[r²SCAN] W4Ta3ReSn4 (Amm2): crystal density = 13.82 g cm⁻³, average nearest-neighbor distance ⟨d_NN⟩ = 2.771 angstrom, unit-cell edge length a = 4.590 angstrom, length of lattice vector b = 4.593 angstrom, c-axis lattice parameter = 22.10 angstrom, average distance from the Ta site to its 13 nearest neighbors = 2.980 angstrom
[r²SCAN] Fe5Ta3 (R32): crystal density = 12.27 g cm⁻³, average nearest-neighbor distance ⟨d_NN⟩ = 2.460 angstrom, unit-cell edge length a = 6.722 angstrom, c-axis lattice parameter = 8.533 angstrom, mean first-shell distance at the Fe site = 2.755 angstrom
[PBEsol] Ge2CdBi2 (I4/mmm): crystal density = 9.032 g cm⁻³, average nearest-neighbor distance ⟨d_NN⟩ = 2.982 angstrom, unit-cell edge length a = 3.776 angstrom, c-axis lattice parameter = 17.43 angstrom, average distance from the Ge site to its 4 nearest neighbors = 2.670 angstrom
[HSE06] Mg3HgZn3S7 (R3m): crystal density = 3.758 g cm⁻³, average nearest-neighbor distance ⟨d_NN⟩ = 2.397 angstrom, unit-cell edge length a = 3.952 angstrom, c-axis lattice parameter = 68.03 angstrom, average distance from the Mg site to its 4 nearest neighbors = 2.431 angstrom
[PBEsol] TbNaTe2 (R-3m): crystal density = 5.862 g cm⁻³, average nearest-neighbor distance ⟨d_NN⟩ = 3.107 angstrom, unit-cell edge length a = 4.390 angstrom, c-axis lattice parameter = 22.25 angstrom, average distance from the Te site to its 6 nearest neighbors = 3.142 angstrom [measured: a = 4.411, c = 22.456 Å (alpha-NaFeO2 type, rhombohedral, 300 K, synchrotron powder XRD)]
[r²SCAN] In7Cd (Fm-3m): crystal density = 7.373 g cm⁻³, average nearest-neighbor distance ⟨d_NN⟩ = 3.316 angstrom, unit-cell edge length a = 9.380 angstrom, average distance from the Cd site to its 12 nearest neighbors = 3.316 angstrom
[PBEsol] NiMnGe (P6_3/mmc): crystal density = 8.602 g cm⁻³, average nearest-neighbor distance ⟨d_NN⟩ = 2.404 angstrom, unit-cell edge length a = 4.011 angstrom, c-axis lattice parameter = 5.162 angstrom, average distance from the Ni site to its 11 nearest neighbors = 2.547 angstrom [measured: a = 4.066, c = 5.392 Å (Ni2In type)]
[rev-vdW-DF2] Ag2AsF8 (C2/m): crystal density = 4.590 g cm⁻³, average nearest-neighbor distance ⟨d_NN⟩ = 1.930 angstrom, unit-cell edge length a = 9.662 angstrom, length of lattice vector b = 7.520 angstrom, c-axis lattice parameter = 4.409 angstrom, β (conventional cell) = 91.24 degrees